Computed values

Calculations on MgSc<sub>2</sub>GeO<sub>6</sub> in P4/mmm, #123 with B3LYP yield a calculated energy band gap of 2.70 eV.
With PBEsol, we obtain for ZrMoN<sub>2</sub> in P-3m1, #164 an average volume per atom of 10.9 Å3/atom.
With PBEsol, we obtain for an ultrathin sheet of GeSe<sub>2</sub> (+3.2% biaxial strain in its plane) an EA of 5.85 eV.
Calculations on an ultrathin sheet of ordered Mo<sub>0.5</sub>W<sub>0.5</sub>Te<sub>2</sub> (+1.5% biaxial strain in its plane) with optB88-vdW yield an EA of 3.51 eV.
With r²SCAN, we obtain for Hf4SiC in Imma a DOS within ~0.4 eV of E<sub>F</sub> of 0.538 states/eV per atom.
With PBE, we obtain for thiospinel Co<sub>3</sub>S<sub>4</sub> (+2.4% shear strain between [110] and [001]) a DOS within ~0.4 eV of E<sub>F</sub> of 0.664 states/eV per atom, an E<sub>strained</sub> − E<sub>unstrained</sub> of 1.299 meV/atom and a τ<sub>shear</sub> of 1.234 GPa.
With PBEsol, we obtain for ordered YSc<sub>0.5</sub>In<sub>0.5</sub>N<sub>2</sub> in P2/m, #10 an average volume per atom of 13.1 Å3/atom.
With PBEsol, we obtain for hexagonal Na<sub>3</sub>Sb an average volume per atom of 28.8 Å3/atom. In experiments on it, the volume is 29.48 Å³/atom (diffraction).